Calculated properties

Calculations on TiSi₃C₄ [Amm2] with DFT-HSE06 yield a calculated E_g of 2.38 eV. Calculations on the barium lanthanum copper germanide BaLaCu₂Ge₂ [P4mm] with BEEF-vdW yield an E_f of -0.45 eV atom⁻¹. Calculations on Ta3Pd2 [I4/mmm] (-2% biaxial strain in the (001) plane) with DFT-r2SCAN yield a lowest zone-centre optic mode frequency (negative when imaginary) of 103.2 1/cm. With DFT-PBEsol, we obtain for Co2AlSi2 [P-3m1] (+2% biaxial strain in the (0001) plane) a lowest zone-centre optic mode frequency (negative when imaginary) of 197.9 1/cm. With DFT-HSE06, we obtain for the yttrium gallium silicide Y₄GaSi₃ [Cm] a lowest zone-centre optic mode frequency (negative when imaginary) of 110.2 1/cm. With PET-OMat-S (machine-learned potential), we obtain for kotulskite (PdTe) [P6₃/mmc] a V/N of 22.0 Å^3/atom. Experiment gives PdTe (P63/mmc) a volume of 21.17 Å³/atom (diffraction). With r2SCAN+D3(BJ), we obtain for SnPt₂S₄Se₂ [P3m1] (ε_[11̄00] = +3%, uniaxial) a calculated direct gap E_g,dir of 1.016 eV. Calculations on post-perovskite MgGeO3 [Cmcm] (+2% biaxial strain in the (010) plane) with rMS-RPBEl yield a strain energy of 7.350 meV atom⁻¹ and an average in-plane stress (tensile positive) of 7.290 GPa. Calculations on hydrophilite (CaCl₂) with DFT-r2SCAN yield an E_f of -2.72 eV atom⁻¹. Experimentally, it has a formation enthalpy of -795.1 kJ/mol, or -2.747 eV/atom (298 K, Kubaschewski thermochemical tables). Calculations on the gallium aluminum arsenide Ga₂Al₃As₅ [R3m] with DFT-PBEsol yield an average electron effective mass of 0.07 mₑ. With DFT-r2SCAN, we obtain for the thallium tin magnesium telluride Tl₂SnMg₂Te₄ [C2/m] a V/N of 34.0 Å^3/atom. Calculations on In₄GaAs₄Sb [R3m] with AM05 (remark: doubtful: it includes the strain energy of another functional's geometry) yield an E_f of -0.20 eV atom⁻¹. With DFT-PBEsol, we obtain for V4N [Cmmm] (remark: doubtful: it relaxed to a cell whose proportions differ from the given one's by over 8%) a V/N of 11.5 Å^3/atom. With DFT-r2SCAN, we obtain for the copper nickel antimonide CuNiSb₂ [P3̄m1] an e-ph resistivity at 300 K (I ∥ ab) of 7.899 μΩ·cm, a phonon-limited resistivity along the c axis at 300 K of 13.47 μΩ·cm, a λ_e-ph of 0.307 and an electronic mean free path at T = 300 K of 13.53 nm. Calculations on the barium selenide BaSe₃ [Cmcm] with HLE16 yield a harmonic mean of the directional hole effective masses of 1.159 mₑ. Calculations on InAlAsSb [Pmm2] (ε_biax = -3.6% in the (100) plane) with GLLB-SC yield a calculated E_g of 0.99 eV. With revTPSS, we obtain for Al₅P₄As [I4̄m2] (at 1 GPa) a V/N of 20.8 Å^3/atom. Calculations on NbRu2Al [Fm-3m] (+0.5% biaxial strain in the (001) plane) with DFT-PBEsol (remark: without LO-TO splitting) yield an ω_max(Γ) of 307 1/cm. Calculations on Y₂ZrC₂N [C2/m] with DFT-HSE06 yield a calculated E_g of 0.00 eV. With DFT-PBEsol, we obtain for the sodium lithium zirconium fluoride NaLiZrF₆ [P312] (remark: doubtful) a harmonic mean of the directional hole effective masses of 6.913 mₑ. Calculations on intermetallic V₄WOs [Cmmm] with DFT-PBEsol yield an elastic-constant Debye temperature T_D of 451.1 K. Calculations on Sr2OIBr [Ima2] with SevenNet-l3i5+D3(BJ) (machine-learned potential) yield a G_Hill of 6.20 GPa, a Young's modulus (Voigt–Reuss–Hill average) of 17.38 GPa, a highest Gamma-point phonon wavenumber of the calculated cell of 455.6 1/cm, a mixing enthalpy with respect to Ibam Sr₂OI₂ and Ibam Sr₂OBr₂ of 9.184 meV atom⁻¹, a Poisson's ratio (Hill) of 0.401 and a polycrystalline longitudinal elastic wave velocity v_l of 2.889 km s⁻¹. With DFT-PBEsol, we obtain for Ge4RuP4 [P1] (-1.5% biaxial strain in the (001) plane) (remark: without LO-TO splitting) an ω_max(Γ) of 425 1/cm. With DFT-HSE06, we obtain for SrPt2Al9 [P6/mmm] an E_f of -0.57 eV atom⁻¹. Calculations on Ga₃BP₃Sb [Amm2] with DFT-PBEsol (remark: doubtful) yield an average electron effective mass of 0.26 mₑ. With MACE-MPA-0 (machine-learned potential), we obtain for Ag₂HgGeSe₄ [I4̄] a compression modulus of 41 GPa. Calculations on Ba4PCl5 [Immm] with DFT-PBEsol yield a compression modulus of 27 GPa. With DFT-PBEsol, we obtain for WFeIrRh [I-4m2] a compression modulus of 298 GPa. With DFT-PBEsol, we obtain for Zn2P2O7 [C2/c] an E_f of -2.03 eV atom⁻¹. As measured, it has a formation enthalpy of -600 kcal/mol (single crystal, 298.15 K). Calculations on Sr4Ag [Pm-3m] with DFT-r2SCAN yield an a-axis lattice constant of 6.287 Å, a crystal density of 3.062 g/cm3 and an average distance from each atom to its closest neighbor of 3.404 Å. Calculations on ScNaSSe [R3m] with SevenNet-l3i5 (machine-learned potential) yield an E_f of -1.58 eV atom⁻¹. With DFT-HSE06, we obtain for Zn₆S₂TeSe₃ [P1] (ε_[001] = -1.5%, uniaxial) a calculated E_g of 2.47 eV.